Cu2O in Pn-3m | PBEsol0 | calculated E<sub>gap</sub> 2.71 eV; vs experiment: band gap 2.2 eV (0 K)
ordered NaMgSb<sub>0.75</sub>P<sub>0.25</sub> in Cm, #8 | DFT (r2SCAN) | E<sub>form</sub> -0.50 eV per atom
Rh3Co2Al5 in C2/m, (100) surface, 6.0 Å film | DFT (PBE) | mean nearest-neighbor separation 2.484 Å | slab thickness between the outermost nuclei 4.740 Å | minimum atomic pair distance r<sub>min</sub> 2.426 Å
calcium nitride chloride in P-3m1, #164, substitutional C impurity at the N site, substituted fraction x = 1/9 | DFT (PBE) | substitutional energy 3.71 eV
SbNbS<sub>4</sub> in P2/m, #10, freestanding sheet, 3L | r2SCAN+D3(BJ)-ATM+SOC | average DOS within approximately ±0.2 eV of the Fermi level 0.168 states/eV per atom
ordered Si<sub>0.5</sub>Sn<sub>0.5</sub> (100) in Imm2, #44, 6.3 Å layer with hydrogen surface passivation | revPBE+D3(BJ) | ionization potential 4.52 eV
ordered Ga<sub>0.75</sub>Al<sub>0.25</sub>N in Cm, #8 | HSE06@PBE | calculated minimum vertical band gap 3.490 eV; vs experiment: Ga0.75Al0.25N (alloy, P63mc): band gap 3.95 eV (film, 106 nm, 300 K, spectroscopic ellipsometry)
Mo<sub>6</sub>C<sub>5</sub> in C2/m, #12 | DFT (r2SCAN) | length of lattice vector a 5.362 Å | b lattice parameter 9.347 Å | c 5.305 Å
Ti<sub>5</sub>Pd<sub>3</sub>Si<sub>8</sub> in Pm, #6 | MACE-MPA-0 (machine-learned potential) | E<sub>form</sub> -0.54 eV per atom
Ag2CO3 in P21/m, (001) surface, 14.8 Å film | DFT (PBEsol) | mean nearest-neighbor separation 1.568 Å | slab thickness between the outermost nuclei 13.73 Å | minimum atomic pair distance r<sub>min</sub> 1.276 Å
Ni<sub>4</sub>AgCuSb<sub>2</sub> in P4/mmm, #123 | DFT (r2SCAN) | average DOS within approximately ±0.4 eV of the Fermi level 0.501 states/eV per atom
Sn3Se2S4 in P-1, sheet, 1 layer | PBE+D3(BJ) | electron affinity 5.17 eV
Li<sub>5</sub>TlIn in R3m, #160, substitutional Sn impurity at the Tl site, substituted fraction x = 1/4 | DFT (PBE) | average DOS within approximately ±0.4 eV of the Fermi level 0.326 states/eV per atom
Au<sub>3</sub>AgIn (11-20) in P3m1, #156, 6.9 Å thin film | PBE+D3(BJ) (remark: doubtful: it includes the strain energy of another functional's geometry) | surface formation energy 1.08 J/m²
MoSeTe in P-6m2, #187, substitutional Bi impurity at the Mo site (next to 6 Se), substituted fraction x = 1/8 | DFT (PBE) (remark: doubtful: it includes the strain energy of another functional's geometry) | substitutional energy 3.74 eV
rock-salt NaF in Fm-3m | DFT (PBE) | mean atomic volume 12.9 A^3/atom; vs experiment: volume 12.49 Å³/atom (341 K, diffraction)
thallium monoselenide (101) in I4/mcm, #140, 10.3 Å thin film | DFT (LDA) | mean nearest-neighbor separation 2.706 Å | slab thickness between the outermost nuclei 8.853 Å | minimum atomic pair distance r<sub>min</sub> 2.549 Å
cesium hexabromoselenate (111) in Fm-3m, #225, 18.5 Å thin film | SCAN | calculated E<sub>gap</sub> 2.19 eV
Na2LiSbO4 in P-6m2 | DFT (PBEsol) | E<sub>form</sub> -1.32 eV per atom
TiS in P-6m2, (11-20) surface, 11.2 Å film | DFT (r2SCAN) (remark: doubtful: it includes the strain energy of another functional's geometry) | surface formation energy 1.87 J/m²
diruthenium phosphide in Pnma, #62 | PET-OMAD-S (machine-learned potential) | mean atomic volume 12.9 A^3/atom; vs experiment: volume 13.09 Å³/atom (diffraction)
W<sub>2</sub>MoSi<sub>6</sub> (100) in C2/m, #12, 3.9 Å thin film | DFT (PBEsol) | surface formation energy 2.65 J/m²
bulk Janus 3R-MoSSe | rVV10 (remark: doubtful: it includes the strain energy of another functional's geometry) | E<sub>form</sub> -0.77 eV per atom
cobalt diarsenide (010) in P2<sub>1</sub>/c, #14, 5.8 Å thin film | r2SCAN+rVV10 | ionization potential 5.10 eV
ordered Sn<sub>0.25</sub>Si<sub>0.25</sub>Ge<sub>0.5</sub>SSe in Pm, #6, neutral S vacancy (next to 2 Ge and 1 Sn), relative to the pure elements, supercell of 24 atoms | DFT (LDA) (remark: doubtful: it includes the strain energy of another functional's geometry) | defect formation energy 1.37 eV
ordered Hg<sub>0.25</sub>Cd<sub>0.5</sub>Zn<sub>0.25</sub>O (11-20) in P3m1, #156, 5.2 Å thin film | DFT (PBEsol) | surface formation energy 0.60 J/m²
ZrSc<sub>5</sub>GaTe<sub>2</sub> in Amm2, #38 | PET-OMat-S (machine-learned potential) | E<sub>form</sub> -0.70 eV per atom
Ga2SeS in P3m1, sheet, 3 layers | SCAN (remark: doubtful) | ionization potential 6.12 eV
InGaScSb<sub>3</sub> in I4mm, #107, substitutional Hg impurity at the In site, substituted fraction x = 1/5 | DFT (LDA) | average DOS within approximately ±0.4 eV of the Fermi level 0.475 states/eV per atom
hcp elemental silver (0001) in P6<sub>3</sub>/mmc, #194, 4.8 Å thin film | DFT (PBEsol) (remark: doubtful) | average DOS within approximately ±0.2 eV of the Fermi level 0.304 states/eV per atom
AgGaNBr (11-20) in R3m, #160, 10.0 Å thin film | PBE0+D3(BJ)-ATM | calculated E<sub>gap</sub> 2.28 eV
In<sub>4</sub>Ga<sub>2</sub>P<sub>3</sub>As<sub>3</sub> in P1, #1, neutral As on the Ga site (next to 1 As and 3 P), relative to the pure elements, supercell of 24 atoms | DFT (PBE) (remark: doubtful) | defect formation energy 1.72 eV